First-principles data

MACE-MPA-0 (machine-learned potential) predicts that ordered Nb3In0.5Ga0.5 (Pm-3, #200) has a bulk modulus of 116 GPa. SevenNet-l3i5 (machine-learned potential) gives Ta6CP5 (P2/m, #10) a bulk modulus of 161 GPa. PET-OMat-S (machine-learned potential) predicts that Ru3Nb2N5 (R-3m, #166) has a bulk modulus of 287 GPa. PET-OMAD-S (machine-learned potential) gives CuAl2 (Fm-3m, #225) (fixed AuAl2 cell) a bulk modulus of 46 GPa. Experiment gives unstrained CuAl2 (I4/mcm) a bulk modulus of 117 GPa (powder, equation of state fit).